First-principles data

| Compound | Symmetry | Case | Theory | Volume [Å3/atom] | experiment |
|---|---|---|---|---|---|
| Sc6Bi2SbS3 | C2/m | -1.6% uniaxial strain along [010] | MACE-MPA-0 (machine-learned potential) | 22 | - |
| ScAl2N3 | I-4m2, #119 | uniaxial strain ∥ [100]: -1.5% | GGA-PBEsol | 12 | - |
| Ga2PN | P4/mmm, #123 | biaxial ε_∥ = +1.2%, (001) plane | rev-vdW-DF2 | 14 | - |
| Ti2NbNi | Cmmm, #65 | - | r2SCAN meta-GGA | 15 | - |
| InGa2Al3As6 | Pmm2, #25 | - | GGA-PBEsol | 24 | - |
| BBr3 | P63/m, #176 | pressurized to 3 GPa | r2SCAN+D3(BJ) | 25 | BBr3 (P63/m) at ambient pressure: volume = 30.65 Å³/atom (diffraction) |
| cubic BP | - | uniaxial strain ∥ [001]: -1.6% | PET-MAD-S 1.6 (machine-learned potential) | 12 | unstrained BP (F-43m): volume = 11.77 Å³/atom (diffraction) |
| HfTa2CN2 | Immm, #71 | - | r2SCAN meta-GGA | 11 | - |
| TaAl2 | P4/nmm, #129 | - | WC | 17 | - |
| LuAgO | P4/nmm, #129 | - | SOGGA | 17 | - |
| BaSrAu2Ga2Sn4 | Amm2, #38 | - | HSE06 hybrid DFT | 26 | - |
| Ta2Zr2CN | P3m1, #156 | - | PET-OMAD-S (machine-learned potential) | 15 | - |
| PdP2S6 | Pmna, #53 | - | r2SCAN meta-GGA | 23 | - |
| Ba2PbF6 | Immm, #71 | biaxial ε_∥ = -0.8%, (010) plane | r2SCAN+SOC | 19 | - |
| TaSi3CGe3 | R3m, #160 | - | r2SCAN+SOC | 19 | - |
| CaYCu4 | F-43m | - | rSCAN | 17 | - |
| Ti2CoAl | F-43m, #216 | - | DFT-LDA | 13 | - |
| FrBrCl | C2/m, #12 | - | HSE06 hybrid DFT | 46 | - |
| Co2ZnGe2 | P-3m1, #164 | - | HSEsol | 13 | - |
| BaSrY4O8 | F-43m, #216 | - | r2SCAN meta-GGA | 17 | - |
| RbKLi2Se2 | P4mm, #99 | biaxial ε_∥ = +1.5%, (110) plane | MS1 | 27 | - |
| Si6GeCSn4 | C2, #5 | biaxial ε_∥ = +1.2%, (001) plane | GGA-PBEsol | 23 | - |
| SrIn2I4 | C2/m, #12 | biaxial ε_∥ = -0.8%, (010) plane | r2SCAN+rVV10 | 41 | - |
| Pb3Zn2Se5 | R3m | - | r2SCAN+rVV10 | 27 | - |